LDA predicts that LiZr₂NiIn (Cmmm) (-0.5% biaxial strain in the (001) plane) has a cell volume per atom of 17.3 Å³/atom.

PBEsol gives CuPt-ordered Ga2AsSb (R3m) (-1.5% uniaxial strain along [0001]) a cell volume per atom of 25.6 Å³/atom.

r²SCAN+D3(BJ)-ATM gives InSc₃N₄ (Pmm2) a cell volume per atom of 13.6 Å³/atom.

r²SCAN gives In₂GeSiO₇ (C2/m) (C2/m order with 0% unlike pairs) a cell volume per atom of 12.5 Å³/atom.

PET-MAD-S 1.6 (machine-learned potential) predicts that Ga₃Al₄PAs₆ (Cm) (+1% biaxial strain in the (100) plane) has a cell volume per atom of 22.8 Å³/atom.

PBEsol gives CrS2 (Fd-3m) a cell volume per atom of 16.8 Å³/atom.

PBEsol gives Ge3C (Cm) a cell volume per atom of 17.0 Å³/atom.

PET-MAD-S 1.6 (machine-learned potential) gives CsAgO (I4/mmm) (-2% biaxial strain in the (001) plane) a cell volume per atom of 26.4 Å³/atom. When unstrained CsAgO (I4/mmm) is measured, the volume is 26.96 Å³/atom (diffraction).

PET-OMat-S (machine-learned potential) gives RbAlO₂ (Fd3̄m) a cell volume per atom of 16.7 Å³/atom. In experiments on it, the volume is 15.47 Å³/atom (diffraction).

PBEsol gives MnCo2Ni3 (C2/m) a cell volume per atom of 10.7 Å³/atom.

PBEsol predicts that Ni₂Ge (P6₃/mmc) (at 10 GPa) has a cell volume per atom of 10.9 Å³/atom.

GFN1-xTB (tight binding) predicts that InGa₂Al₃P₆ (Pm) (+0.5% biaxial strain in the (010) plane) has a cell volume per atom of 22.5 Å³/atom.

PBE predicts that TcN (P63/mmc) has a cell volume per atom of 9.7 Å³/atom.

r²SCAN predicts that Li₂PtO₂ (Immm) has a cell volume per atom of 10.4 Å³/atom.

PBE+D3+SOC gives CdCl₂ (P6₃mc) a cell volume per atom of 25.1 Å³/atom. When CdCl2 (R-3m) is measured, the volume is 24.94 Å³/atom (diffraction).

SevenNet-l3i5 (machine-learned potential) predicts that Ta₃NbO₁₀ (Amm2) (-1.6% biaxial strain in the (001) plane) has a cell volume per atom of 17.5 Å³/atom.